Simulation summary

defect chalcopyrite ZnGa2Se4 in I-4 | PET-OMAD-S (machine-learned potential) | bulk modulus 41 GPa; vs observed: ZnGa2Se4 (defect stannite, I-42m): bulk modulus 47 GPa (powder, 300 K, high-pressure X-ray diffraction)
Cd3 Pd2 in P-3m1 | LDA | N(E) within ~0.2 eV of EF 0.368 states/eV per atom | VRH shear modulus G 26.92 GPa | Young's modulus (Voigt–Reuss–Hill average) 75.21 GPa | elastic stiffness coefficient c11 160.6 GPa | elastic stiffness coefficient c12 111.8 GPa | elastic stiffness coefficient c13 81.91 GPa
Nb2TiC3 in Immm | PET-OMAD-S (machine-learned potential) | cell volume per atom 10.7 Å³/atom
Hf1 Li1 Pd2 in Fm-3m | PBEsol (remark: without LO-TO splitting) | highest phonon wavenumber at q = 0 (without LO–TO splitting) 382 cm-1
K2 Pt1 in Fm-3m | PBEsol (remark: without LO-TO splitting) | highest phonon wavenumber at q = 0 (without LO–TO splitting) 119 cm-1
Ga2 Y1 in P6/mmm, biaxial ε∥ = +1.2%, (0001) plane | PBEsol | N(E) within ~0.2 eV of EF 0.464 states/eV per atom | average vF 5.914 10⁵ m/s | Drude plasma energy ħω_p averaged over directions 4.826 eV | intraband plasma frequency ωp (E ∥ ab) 5.180 eV | intraband plasma frequency ωp (E ∥ c) 4.024 eV | product of resistivity and electron mean free path, averaged over directions 14.54 10⁻¹⁶ Ω m²
antifluorite dipotassium selenide in Fm-3m, under 4 GPa | r2SCAN | calculated smallest direct gap 3.324 eV
body-centered cubic tantalum metal, under 4 GPa | EAM (force field) | cell volume per atom 17.7 Å³/atom; vs observed: Ta (Im-3m) at ambient pressure: volume 18.01 Å³/atom (diffraction)
Al1 B1 P2 in P-4m2, [100] axis strained uniaxially by -2% | PBE0 | calculated smallest direct gap 2.066 eV
Ga2AlN3 in P3m1 | PET-OMAD-S (machine-learned potential) | lattice thermal conductivity at room temperature, averaged over x, y and z 122.1 W/m-K | lattice contribution to the thermal conductivity normal to the c axis at room temperature 136.7 W/m-K | lattice contribution to the c-axis thermal conductivity at room temperature 92.94 W/m-K | average κL at room temperature (isotopically pure) 134.6 W/m-K
LiCu3 in Pm-3m | r2SCAN (remark: doubtful: it includes the strain energy of another functional's geometry) | alloy formation energy referenced to the Fm-3m phases of lithium and copper -0.518 meV/atom
ordered K0.25Li0.75Br in Pm-3m | PBE+D3 | calculated Eg 4.30 eV
Al1 Cu1 Pt1 in P3m1 | PET-OMat-S (machine-learned potential) | formation enthalpy -0.36 eV per atom
CsCl-type PdCu | AM05 | cell volume per atom 12.9 Å³/atom; vs observed: volume 13.34 Å³/atom (diffraction)
zinc silicon nitride in P3m1, under 3 GPa | PBEsol | directionally averaged hole effective mass (harmonic mean) 0.646 m₀
C2 Mo1 Ti1 V1 in R3m | PET-OMat-S (machine-learned potential) | formation enthalpy -0.51 eV per atom